DFT results

[r2SCAN+rVV10] tetragonal CsGaTe2 in I-4m2: volume = 35.9 Å³/atom [lab value: CsGaTe2 (C2/c): volume 38.40 Å³/atom (diffraction)]
[r2SCAN] hexagonal TaFeSb in P63mc: volume = 18.2 Å³/atom
[PBEsol] orthorhombic Sc2RhH3 in Immm: volume = 10.3 Å³/atom
[r2SCAN] tetragonal AuAlSe2 in I-42d: volume = 24.2 Å³/atom
[r2SCAN] rhombohedral RbTaO3 in R3m: volume = 13.3 Å³/atom [lab value: RbTaO3 (C2/m): volume 16.53 Å³/atom (diffraction)]
[r2SCAN] tetragonal Li2NiRu3Si2 in P-4m2: volume = 11.6 Å³/atom
[r2SCAN+rVV10] zavaritskite (BiOF): volume = 14.3 Å³/atom [lab value: volume 14.66 Å³/atom (diffraction)]
[r2SCAN+rVV10] hexagonal Ca2Ge in P63/mmc: volume = 26.0 Å³/atom [lab value: Ca2Ge (P63mc): volume 31.39 Å³/atom (diffraction)]